{"formula": "bcc tungsten", "xc": "DFT-PBE", "elastic stiffness coefficient c44 [GPa]": 145.7, "Hill-averaged Poisson ratio": 0.289, "isotropic aggregate VP [km/s]": 5.163, "transverse acoustic velocity vT in polycrystalline form [km/s]": 2.813, "elastic-constant Debye temperature TD [K]": 369.9, "observed": "C44 = 151.4 GPa (bcc, single crystal, 298 K), Poisson's ratio = 0.27 (polycrystal, 298 K, typical value, isotropic), longitudinal speed of sound = 5.41 km/s (bulk (plate) velocity, drawn), transverse speed of sound = 2870 m/s (bcc), Debye temperature = 400 K (compiled low-temperature limit)"}
{"formula": "SrFCl", "sg": "P4/nmm", "xc": "SevenNet-l3i5 (machine-learned potential)", "elastic stiffness coefficient c44 [GPa]": 22.14, "Hill-averaged Poisson ratio": 0.297, "isotropic aggregate VP [km/s]": 4.489, "transverse acoustic velocity vT in polycrystalline form [km/s]": 2.412, "elastic-constant Debye temperature TD [K]": 293.2, "observed": "C44 = 28.7 GPa (ultrasonic and Brillouin scattering)"}
{"formula": "B2 AgMg", "sg": "Pm-3m", "xc": "DFT-PBEsol", "elastic stiffness coefficient c44 [GPa]": 63.20, "Hill-averaged Poisson ratio": 0.292, "isotropic aggregate VP [km/s]": 4.482, "transverse acoustic velocity vT in polycrystalline form [km/s]": 2.431, "elastic-constant Debye temperature TD [K]": 309.5, "observed": "C44 = 47.5 GPa (at 300 K, by ultrasonic pulse-echo, on a single crystal)"}
{"formula": "rhombohedral intermetallic CoCu₂Al₂", "sg": "R3m, no. 160", "xc": "EAM (force field)", "elastic stiffness coefficient c44 [GPa]": 30.12, "Hill-averaged Poisson ratio": 0.344, "isotropic aggregate VP [km/s]": 4.616, "transverse acoustic velocity vT in polycrystalline form [km/s]": 2.251, "elastic-constant Debye temperature TD [K]": 315.3}
{"formula": "hexagonal ordered Ti₂Ge₀.₅Si₀.₅", "sg": "P-6m2, no. 187", "xc": "PET-OMat-S (machine-learned potential)", "elastic stiffness coefficient c44 [GPa]": 75.26, "Hill-averaged Poisson ratio": 0.266, "isotropic aggregate VP [km/s]": 6.670, "transverse acoustic velocity vT in polycrystalline form [km/s]": 3.767, "elastic-constant Debye temperature TD [K]": 500.6}
{"formula": "tetragonal tungsten arsenide (WAs)", "sg": "I4₁md, no. 109", "xc": "PET-OMAD-S (machine-learned potential)", "elastic stiffness coefficient c44 [GPa]": 74.39}
{"formula": "Ca3Ga2O5Cl2", "sg": "I4/mmm", "xc": "SevenNet-0+D3(BJ) (machine-learned potential)", "elastic stiffness coefficient c44 [GPa]": 43.77, "Hill-averaged Poisson ratio": 0.304}
{"formula": "rhombohedral cobalt platinum silicide (Co₃PtSi₄)", "sg": "R3, no. 146", "xc": "GFN1-xTB (tight binding)", "elastic stiffness coefficient c44 [GPa]": 57.04}
{"formula": "tetragonal potassium lanthanum tin selenide (KLaSn₂Se₆)", "sg": "P4/mmm, no. 123", "xc": "PET-OMat-S (machine-learned potential)", "elastic stiffness coefficient c44 [GPa]": 8.11}
{"formula": "trigonal InGa₂PAs₂", "sg": "P3m1, no. 156", "xc": "DFT-PBE", "elastic stiffness coefficient c44 [GPa]": 31.83, "Hill-averaged Poisson ratio": 0.249, "Vickers hardness (empirical model) [GPa]": 5.351, "isotropic aggregate VP [km/s]": 4.659, "transverse acoustic velocity vT in polycrystalline form [km/s]": 2.693, "elastic-constant Debye temperature TD [K]": 305.9}
{"formula": "tetragonal Ti₂Pt₂GeSi", "sg": "P-4m2, no. 115", "xc": "PET-OMat-S (machine-learned potential)", "elastic stiffness coefficient c44 [GPa]": 83.18, "Hill-averaged Poisson ratio": 0.322, "isotropic aggregate VP [km/s]": 5.105, "transverse acoustic velocity vT in polycrystalline form [km/s]": 2.617, "elastic-constant Debye temperature TD [K]": 336.2}
{"formula": "rhombohedral scandium indium aluminum sulfide (ScInAl₂S₆)", "sg": "R3, no. 146", "xc": "MACE-MPA-0 (machine-learned potential)", "elastic stiffness coefficient c44 [GPa]": 32.04, "Hill-averaged Poisson ratio": 0.325, "isotropic aggregate VP [km/s]": 6.184, "transverse acoustic velocity vT in polycrystalline form [km/s]": 3.152, "elastic-constant Debye temperature TD [K]": 389.7}
{"formula": "tetragonal barium lead ruthenium oxide (BaPbRu₂O₆)", "sg": "P4/mmm, no. 123", "xc": "MACE-MPA-0 (machine-learned potential)", "elastic stiffness coefficient c44 [GPa]": 70.47}
{"formula": "cubic intermetallic Li₃Zn", "sg": "Fm-3m, no. 225", "xc": "DFT-PBE", "elastic stiffness coefficient c44 [GPa]": 20.94, "Hill-averaged Poisson ratio": 0.336}
{"formula": "face-centered cubic silver", "xc": "DFT-PBEsol", "elastic stiffness coefficient c44 [GPa]": 53.55, "Hill-averaged Poisson ratio": 0.366, "isotropic aggregate VP [km/s]": 3.929, "transverse acoustic velocity vT in polycrystalline form [km/s]": 1.808, "elastic-constant Debye temperature TD [K]": 237.5, "observed": "C44 = 45.4 GPa (cubic, 298 K), Poisson's ratio = 0.38 (fcc), longitudinal speed of sound = 3600 m/s (typical value), transverse speed of sound = 1.66 km/s (polycrystal), Debye temperature = 227 K (from the heat capacity)"}
{"formula": "tetragonal germanium dioxide", "sg": "P4₂/mnm, no. 136", "case": "keeping the TiO₂ lattice", "xc": "rigid-ion Morse (force field)", "elastic stiffness coefficient c44 [GPa]": 92.13, "Hill-averaged Poisson ratio": 0.237, "isotropic aggregate VP [km/s]": 7.223, "transverse acoustic velocity vT in polycrystalline form [km/s]": 4.239, "elastic-constant Debye temperature TD [K]": 639.6, "observed": "unstrained GeO2 (rutile structure, P42/mnm): C44 = 161.5 GPa (298 K); unstrained GeO2 (rutile, P42/mnm): longitudinal speed of sound = 8.56 km/s (298 K), transverse speed of sound = 4.902 km/s (293 K, Hill average of single-crystal elastic constants, ultrasonic pulse), Debye temperature = 773.3 K (293 K, from elastic constants, Hill average of single-crystal elastic constants, ultrasonic pulse); unstrained GeO2 (tetragonal, P42/mnm): Poisson's ratio = 0.26 (isotropic average)"}